First-principles data

## Ruddlesden–Popper Sr3Ti2O7, under +2.25% shear between [100] and [001]
r²SCAN+D3(BJ) results
computed energy gap: 2.36 eV
lab value: unstrained Sr3Ti2O7 (layered perovskite, I4/mmm): band gap = 3.2 eV

## WNi3In2 in P4/mmm
HSEsol results
remark: without LO-TO splitting
highest Γ-point phonon frequency: 227 cm^-1

## MgZnSSe in #160, ε_biax = +1.5% in the (10-10) plane
DFT-r2SCAN results
out-of-plane strain normal to (10-10): -1.312 %

## KO8 in #22
DFT-r2SCAN results
N(E) within ~0.2 eV of EF: 0.379 states/eV per atom

## BaGa4Al3 in #123
PET-OMat-S (machine-learned potential) results
elastic modulus C44: 31.94 GPa
ν_VRH: 0.293
longitudinal sound speed in the polycrystalline material: 4.251 km s⁻¹
transverse wave speed cT in a polycrystalline solid: 2.298 km s⁻¹
Debye temperature (elastic): 271.9 K

## SrB2SiS6 in #1
GW (G₀W₀@HSE06) results
computed energy gap: 4.41 eV

## Li2ThPbSe4 in #10
r²SCAN+SOC results
electron effective mass: 0.85 m0

## Fe4Al3Si in #123
HISS results
N(E) within ~0.2 eV of EF: 0.132 states/eV per atom
electron spin polarization in an energy window around EF: 4.62 %
elastic modulus C11: 289.3 GPa
elastic modulus C12: 69.08 GPa
elastic modulus C13: -32.50 GPa
elastic modulus C33: -35.95 GPa

## bcc elemental lithium, uniaxial strain ε = +1.2% along [001]
DFT-r2SCAN results
N(E) within ~0.2 eV of EF: 0.438 states/eV per atom
Fermi-surface average of vF: 9.302 10⁵ m/s
unscreened plasma energy averaged over polarisation directions: 6.968 eV
in-plane Drude plasma frequency: 6.972 eV
intraband plasma frequency ωp (E ∥ c): 6.960 eV
mean ρ0 × λ over crystal directions: 9.644 10⁻¹⁶ Ω m²
lab value: unstrained Li (Im-3m): plasma energy = 6.4 eV (by fitting optical data), plasma energy = 6.4 eV (Drude fit to optical data)

## ordered Sc0.5Al0.5N in #156, ε_biax = -1.6% in the (0001) plane
MS0 results
mean atomic volume: 12.3 Å³ per atom

## Hf2GeN in #194, ε_biax = +1.2% in the (0001) plane
DFT-r2SCAN results
out-of-plane strain normal to (0001): -1.267 %

## SnPb7Si4 in #1
N12-SX results
computed energy gap: 0.00 eV

## Hg3Te2I2 in #199
DFT-r2SCAN results
mean clamped-ion dielectric constant: 6.788
n∞ (orientational average): 2.606
birefringence Δn (ne − no): 0.000

## Cu2GeS3 in Imm2
PET-MAD-S 1.6 (machine-learned potential) results
Tr(κL)/3 at room temperature: 6.026 W m-1 K-1
directionally averaged lattice thermal conductivity at room temperature without isotope scattering: 6.078 W m-1 K-1
lab value: Cu2GeS3 (high-temperature modification, F-43m): thermal conductivity = 1.2 W/(m K) (sample with excess chalcogen)

## zinc monoselenide in #136
AM05 results
computed energy gap: 1.45 eV
lab value: ZnSe (F-43m): band gap = 2.8 eV (bulk)

## Cu2InBTeSe3 in #1
DFT-HSE06 results
formation enthalpy: -0.32 eV atom⁻¹

## Bi2PbSnO6 in #148
PET-MAD-S 1.6 (machine-learned potential) results
bulk elastic modulus: 69 GPa

## W2Ru2CN in Pm
WC results
N(E) within ~0.2 eV of EF: 0.503 states/eV per atom

## ordered Pb2Si0.5Ge2.5 in #8
DFT-PBEsol results
Debye temperature (elastic): 194.4 K

## Ni2Ga2Si in P-3m1
DFT (LDA) results
formation enthalpy: -0.48 eV atom⁻¹

## CaMg2PdPt in #63
PET-MAD-S 1.6 (machine-learned potential) results
mean atomic volume: 20.7 Å³ per atom

## La4CuIn3 in #25
r²SCAN+D3(BJ) results
N(E) within ~0.2 eV of EF: 0.819 states/eV per atom

## Mg2TaO3 in P-3m1
MS1 results
formation enthalpy: -2.32 eV atom⁻¹

## chalcopyrite CuTlSe2, in the CuInSe2 lattice
B1WC results
remark: doubtful: the k-mesh, or the interpolation on it, may be too coarse
computed energy gap: 0.31 eV

## MgTeSe4 in P2/c
vdW-DF2 results
mean atomic volume: 30.3 Å³ per atom

## ScAl2N3 in #156
DFT-r2SCAN results
remark: without LO-TO splitting
highest Γ-point phonon frequency: 790 cm^-1

## AuAg3In2 in #38
r²SCAN+SOC results
computed energy gap: 0.00 eV

## CoMgSb in #216
DFT-PBEsol results
formation enthalpy: -0.19 eV atom⁻¹

## YCo2P2 in I4/mmm, -0.8% biaxial strain in the (100) plane
DFT-PBEsol results
remark: without LO-TO splitting
highest Γ-point phonon frequency: 412 cm^-1

## HfTeH2 in R3m
DFT-PBEsol results
remark: without LO-TO splitting
highest Γ-point phonon frequency: 1286 cm^-1

## TiGaSi in Cmcm, -0.8% uniaxial strain along [010]
DFT-HSE06 results
computed energy gap: 0.00 eV

## molybdenum mononitride in #194, uniaxial strain ε = +0.5% along [0001]
DFT-HSE06 results
mean atomic volume: 9.8 Å³ per atom
lab value: unstrained MoN (P63mc): volume = 10.01 Å³/atom (diffraction)